According to PBEsol, CrNiO3 (R-3) has a calculated band gap of 0.00 eV.
According to PBEsol, c-TiS₂ has an energy of formation of -1.34 eV/atom. As measured, TiS2 (P-3m1) has a formation enthalpy of -407 kJ/mol (powder, thermochemical tables of Kubaschewski et al.).
According to rVV10, monoclinic SrOCl (#12) has a shear modulus (Hill average) of 19.04 GPa, a Young's modulus (Hill average) of 49.70 GPa and a Poisson's ratio (Hill average) of 0.305.
According to r²SCAN, tetragonal LuAsO₄ (#88) (on the lattice of LuVO4) has a static permittivity of 12.4.
According to PBEsol, orthorhombic ordered Sc₀.₈Ga₀.₂N (#71) has a density of 4.875 g/cm³, a mean distance to the nearest neighbour of 2.196 Å, a lattice constant a of 3.134 Å, a lattice constant b of 4.465 Å, a lattice constant c of 15.56 Å and a mean distance from the Ga site to its 6 nearest neighbours of 2.190 Å.
According to WC, cubic ScZrNi₂ (#225) (on the lattice of ScZrRu2) has a density of states within about 0.2 eV of the Fermi level of 0.912 states/eV per atom, a mean Fermi velocity of 3.772 10⁵ m/s and a largest spin moment on one atom of 0.000 μB.
According to r2SCAN+D3(BJ)+SOC, ε-TaN (#189) (-1.6% biaxial strain in the (0001) plane) has a calculated band gap of 0.00 eV. Experiment gives unstrained TaN (ε, hexagonal, P-62m) a band gap of 0 eV (a metal, no gap).
According to r²SCAN, monoclinic Ca₄ZnCdAs₄ (#8) has a volume of 24.7 Å³/atom.
According to r²SCAN, orthorhombic MgZnZr₂Rh₂ (#74) has a volume of 17.0 Å³/atom.
According to optPBE-vdW, cubic Mg₂SiO₄ (#227) (-3.6% biaxial strain in the (001) plane, other dimensions held) has a calculated smallest direct gap of 5.682 eV. Experiment gives unstrained Mg2SiO4 (forsterite, Pnma) a band gap of 8.7 eV (300 K, normal-incidence specular reflectance).
According to PBEsol+DMFT, hexagonal TiN (#194) (started as wurtzite) has a largest lasting moment of a d shell in the paramagnet of 0.070 μB, a largest instantaneous moment of a d shell of 1.436 μB and a mass enhancement of the quasiparticles of 1.170.
According to optB86b-vdW, orthorhombic Y₂Cu₂In (#71) has a density of states within about 0.2 eV of the Fermi level of 0.815 states/eV per atom.